Calculations on MoReS6 in No. 83 (under 4 GPa pressure) with PBE yield a cell volume per atom of 20 Å^3/atom.
With PBE, we obtain for KLiH2O2 in No. 6 a computed band gap of 3.0 eV.
Calculations on SnPb2S3 in No. 139 (uniaxial strain ∥ [001]: +1.5%, transverse dimensions constant) with PET-OMAD-S (machine-learned potential) yield an E_strain of 2.254 meV/atom and a uniaxial stress (+ tensile, − compressive) of 1.870 GPa.
Calculations on ordered Si0.5Sn0.5 in No. 186 (uniaxial strain ε = +2% along [1-100]) with PBEsol yield an a-axis length of 4.283 angstrom, a lattice parameter c of 6.938 angstrom, a D_calc of 4.479 g/cm3, an average nearest-neighbour interatomic distance of 2.600 angstrom, a distance from tin to the closest atom in its first coordination shell of 2.600 angstrom and a d_max from Sn to its first coordination shell of 2.614 angstrom.
With PBE, we obtain for Pd3Sn in No. 59 an enthalpy of formation of -0.4 eV per atom.
Calculations on HfZrBr3Cl3 in No. 157 (under 1 GPa pressure) with PBE+D3(BJ) yield a relative volume variation of -5.995 %.
Calculations on Hf3Co4Ni2Si6 in No. 22 with PBE (remark: doubtful: it includes the strain energy of another functional's geometry) yield an enthalpy of formation of -0.7 eV per atom.
Calculations on Ga2Al2SiO8 in No. 12 with PBEsol yield a Hill-averaged shear modulus GH of 90.69 GPa, a Young's modulus (Voigt–Reuss–Hill average) of 233.6 GPa, a ν (Hill average) of 0.288, a longitudinal sound velocity vl (polycrystalline) of 8.325 km s⁻¹ and a vt (polycrystal) of 4.543 km s⁻¹.
Calculations on WPtS2Te2 in P-6m2 with r²SCAN+D3(BJ) yield a computed band gap of 0.0 eV.
Calculations on Sr2Ti2Bi2OF2 in No. 139 with r2SCAN yield a D_calc of 6.739 g/cm3, an average nearest-neighbour interatomic distance of 2.447 angstrom, an a-axis length of 4.116 angstrom, a lattice parameter c of 21.61 angstrom and a mean distance d_avg of the 4 nearest atoms from the Bi site of 2.947 angstrom. Experiment gives it a = 4.118 Å.
With MACE-MPA-0 (machine-learned potential), we obtain for Sr2AlTaS6 in No. 12 a cell volume per atom of 22 Å^3/atom.
With PET-OMAD-S (machine-learned potential), we obtain for Ga5P2As2Sb in I-4m2 (+2.4% biaxial strain in the (001) plane) an E_strain of 7.894 meV/atom and an avg. in-plane stress (+ = tension) of 2.201 GPa.